Computed values

crystal  symmetry  theory  remark  result  measured
AlBO3  C2/m  DFT-r2SCAN  -  density ρ 3.79 g/cm^3; energy relative to competing phases 82 meV per atom; atomisation energy per atom 6.54 eV/atom  -
cubic perovskite BaVO3  -  DFT-r2SCAN  -  density ρ 6.44 g/cm^3; energy relative to competing phases 77 meV per atom; atomisation energy per atom 6.00 eV/atom  -
HfCuSn  P63mc  DFT-PBE  -  G-modulus 59 GPa; Young's modulus 150 GPa  -
BaSrHg2O4  Pnnm  DFT-r2SCAN  -  net magnetization 0.00 μB/atom  -
Fe6Zn2C  Fm-3m  DFT-r2SCAN  -  V/N 11.4 Å^3/atom  -
MnNiSb2  P-3m1  DFT-r2SCAN  -  V/N 19.3 Å^3/atom  -
Cs2AgRhCl6  P4/mmm  r2SCAN+rVV10  the magnetic order is undecided  net magnetization 0.02 μB/atom  -
B4O5S  C2  DFT-PBE  -  density ρ 0.84 g/cm^3; atomisation energy per atom 6.43 eV/atom  -
LiAuI4  Pc  DFT-HSE06  -  calculated smallest direct gap 1.12 eV  -
RbTaCl6  C2/c  G0W0 with the Bethe-Salpeter equation (from r2SCAN)  -  calculated optical band gap (G0W0-BSE) 3.46 eV; energy of the lowest-lying direct excitonic state at the G₀W₀+BSE level 3.46 eV; calculated exciton binding energy included in the optical gap 1.67 eV  -
SrBeSi2N4  P-62c  DFT-r2SCAN  -  enthalpy of formation -1.44 eV/atom  -
Mn3O4  Cmcm  r2SCAN+U  -  V/N 10.1 Å^3/atom  Mn3O4 (I41/amd): volume 11.21 Å³/atom (diffraction)
Mg3Cd3Mn2Te8  Pmn21  r2SCAN+rVV10  -  net magnetization 0.00 μB/atom  -
BaPtS  Pnma  DFT-PBE  -  V/N 28.2 Å^3/atom  -
EuB2O4  Fdd2  DFT-r2SCAN  -  V/N 12.5 Å^3/atom  EuB2O4 (Pbcn): volume 12.34 Å³/atom (diffraction)
Cs2TlLaI6  Fm-3m  HSEsol  -  calculated bandgap 3.62 eV  -
Na2MnS3  C2/m  DFT-r2SCAN  -  enthalpy of formation -1.09 eV/atom  -
RbLu2OF5  Pm  DFT-HSE06  -  calculated smallest direct gap 6.81 eV  -
CoMn2F6  P42/mnm  r2SCAN+U  -  enthalpy of formation -2.75 eV/atom  -
PbMnO3  Pnnm  DFT-r2SCAN  -  enthalpy of formation -1.66 eV/atom  -
Sr2CrNbO6  Fm-3m  r2SCAN+U  -  density ρ 5.63 g/cm^3; energy relative to competing phases -78 meV per atom  -
Sr2ScRuO6  Fm-3m  DFT-r2SCAN  -  density ρ 5.44 g/cm^3; atomisation energy per atom 5.86 eV/atom  -
Li3BO3  R3m  DFT-r2SCAN  -  V/N 9.1 Å^3/atom  Li3BO3 (P21/c): volume 8.74 Å³/atom (diffraction)
ScWO4  P21  r2SCAN+U  -  current spin polarization along the optimal direction 0.0 %; max. AM spin splitting 0.00 eV; average altermagnetic (AM) splitting of opposite-spin bands 0.000 eV; energy of the lowest non-altermagnetic order relative to the lowest altermagnetic order -33.6 meV per magnetic atom  -